With hybrid DFT (HSE06), we obtain for NaBeSb [P63/mmc] a computed smallest valence-to-conduction band separation at the same k-point of 2.13 eV.
Calculations on Ca2W3O8 [Cm] with hybrid DFT (HSE06) yield a computed smallest valence-to-conduction band separation at the same k-point of 2.27 eV and a bandgap calculated with spin–orbit coupling (SOC) of 1.98 eV.
In the lab, Sr2InTaO6 (P21/c) shows a band gap of 3.84 eV (powder, diffuse reflectance). Calculations on Sr2InTaO6 [I4/m] with hybrid DFT (HSE06) yield a computed smallest valence-to-conduction band separation at the same k-point of 5.92 eV and a bandgap calculated with spin–orbit coupling (SOC) of 5.90 eV.
Calculations on AgCuZnSiTe4 [I-4] with HSE06+D3 yield a computed smallest valence-to-conduction band separation at the same k-point of 1.13 eV, a bandgap calculated with spin–orbit coupling (SOC) of 0.91 eV, a ρ of 5.97 g cm⁻³ and a ΔE vs. competing phases of 23 meV per atom.
With hybrid DFT (HSE06), we obtain for HgBe3Te4 [P-43m] a computed smallest valence-to-conduction band separation at the same k-point of 1.72 eV.
Calculations on Ba5V3O13 [P63/m] with hybrid DFT (HSE06) yield a computed smallest valence-to-conduction band separation at the same k-point of 3.34 eV.
Calculations on half-Heusler HfPdSn [F-43m] with hybrid DFT (HSE06) yield a computed smallest valence-to-conduction band separation at the same k-point of 1.76 eV.
Calculations on rhombohedral BiAlO3 [R3c] with hybrid DFT (HSE06) yield a computed smallest valence-to-conduction band separation at the same k-point of 4.09 eV.
With HSEsol, we obtain for Zn3BeTe4 [P-43m] a computed smallest valence-to-conduction band separation at the same k-point of 2.73 eV, a bandgap calculated with spin–orbit coupling (SOC) of 2.40 eV, a ρ of 5.63 g cm⁻³ and a ΔE vs. competing phases of 14 meV per atom.
As measured, Er3GaS6 (Cmc21) has a band gap of 3.08 eV (powder, optical absorption edge). With hybrid DFT (HSE06), we obtain for Er3GaS6 [Cmc21] (remark: 4f levels left out) a computed smallest valence-to-conduction band separation at the same k-point of 3.06 eV and a bandgap calculated with spin–orbit coupling (SOC) of 3.02 eV.
Calculations on Nd2(CN2)NCl [Cmmm] with hybrid DFT (HSE06) (remark: 4f levels left out) yield a computed smallest valence-to-conduction band separation at the same k-point of 3.36 eV and a bandgap calculated with spin–orbit coupling (SOC) of 2.58 eV.
Calculations on Ba3FeMoO7 [I4mm] with r2SCAN+U yield a computed smallest valence-to-conduction band separation at the same k-point of 1.19 eV.
With hybrid DFT (HSE06), we obtain for Al2TeSe4 [I4/m] a computed smallest valence-to-conduction band separation at the same k-point of 2.58 eV.
Calculations on La2MgGeO6 [R-3] with DFT (r2SCAN) yield a computed smallest valence-to-conduction band separation at the same k-point of 5.00 eV.
Calculations on AgAuS2 [C2/m] with hybrid DFT (HSE06) yield a computed smallest valence-to-conduction band separation at the same k-point of 1.64 eV.
As measured, BeO (P63mc) has a band gap of 10.6 eV (wurtzite). With hybrid DFT (HSE06), we obtain for wurtzite BeO [P63mc] a computed smallest valence-to-conduction band separation at the same k-point of 9.58 eV.
In the lab, MoTe2 (P63/mmc) shows a smallest direct gap of 1.03 eV (room-temperature photoluminescence). Calculations on 2H-MoTe2 [P63/mmc] with hybrid DFT (HSE06) yield a computed smallest valence-to-conduction band separation at the same k-point of 1.41 eV.
With hybrid DFT (HSE06), we obtain for rock-salt ytterbium telluride a computed smallest valence-to-conduction band separation at the same k-point of 1.51 eV.
With hybrid DFT (HSE06), we obtain for Rb2Zn2O3 [P21/c] a computed smallest valence-to-conduction band separation at the same k-point of 3.07 eV.
Calculations on NdBiAl2O6 [Imm2] with hybrid DFT (HSE06) (remark: 4f levels left out) yield a computed smallest valence-to-conduction band separation at the same k-point of 4.47 eV.
With r2SCANh, we obtain for Rb2SbB3O8 [P21/c] a computed smallest valence-to-conduction band separation at the same k-point of 5.63 eV, a ρ of 4.04 g cm⁻³ and a ΔE vs. competing phases of -11 meV per atom.
Calculations on Ba(N3)Cl [P21/m] with r2SCANh yield a computed smallest valence-to-conduction band separation at the same k-point of 5.46 eV, a bandgap calculated with spin–orbit coupling (SOC) of 5.27 eV, a ρ of 3.68 g cm⁻³ and a ΔE vs. competing phases of 34 meV per atom.
In experiments on Cu2ZnGeS4 (I-4), the band gap is 2.25 eV (single crystal, spectroscopic ellipsometry at room temperature). In experiments on Cu2ZnGeS4 (orthorhombic, Pmn21), the density is 4.37 g/cm³ (experimental density). With r2SCANh, we obtain for kesterite-type copper zinc germanium sulfide a computed smallest valence-to-conduction band separation at the same k-point of 1.82 eV, a bandgap calculated with spin–orbit coupling (SOC) of 1.81 eV, a ρ of 4.40 g cm⁻³ and a ΔE vs. competing phases of -16 meV per atom.
With hybrid DFT (HSE06), we obtain for Rb2CdO2 [Pbcn] a computed smallest valence-to-conduction band separation at the same k-point of 2.71 eV.
Experiment gives In0.5Ga1.5O3 (alloy, monoclinic beta-Ga2O3 type (dominant), C2/m) a band gap of 4.55 eV (film). Calculations on InGa3O6 [Cm] with DFT (r2SCAN) yield a computed smallest valence-to-conduction band separation at the same k-point of 2.65 eV.
With hybrid DFT (HSE06), we obtain for Cu2CdSiTe2S2 [Fmm2] a computed smallest valence-to-conduction band separation at the same k-point of 1.26 eV.
With hybrid DFT (HSE06), we obtain for Be2GeSiP4 [I-4] a computed smallest valence-to-conduction band separation at the same k-point of 1.91 eV, a bandgap calculated with spin–orbit coupling (SOC) of 1.53 eV, a ρ of 2.97 g cm⁻³ and a ΔE vs. competing phases of 1 meV per atom.
With HSE06+D3, we obtain for La3AlSe6 [Cmc21] a computed smallest valence-to-conduction band separation at the same k-point of 2.57 eV, a ρ of 5.45 g cm⁻³ and a ΔE vs. competing phases of 52 meV per atom.
Calculations on BeHCl [Immm] with hybrid DFT (HSE06) yield a computed smallest valence-to-conduction band separation at the same k-point of 5.92 eV.
Calculations on P2Te3 [R-3m] with hybrid DFT (HSE06) yield a computed smallest valence-to-conduction band separation at the same k-point of 0.36 eV.
Experiment gives GaS (P63/mmc) a smallest direct gap of 2.83 eV (single crystal, 298 K, E0 reflection peak at zone centre, possibly excitonic, same for both polarizations). With hybrid DFT (HSE06), we obtain for β-GaS [P63/mmc] a computed smallest valence-to-conduction band separation at the same k-point of 2.56 eV.
With hybrid DFT (HSE06), we obtain for Ag2CdSnTe3S [Cm] a computed smallest valence-to-conduction band separation at the same k-point of 0.64 eV, a ρ of 5.68 g cm⁻³ and a ΔE vs. competing phases of 23 meV per atom.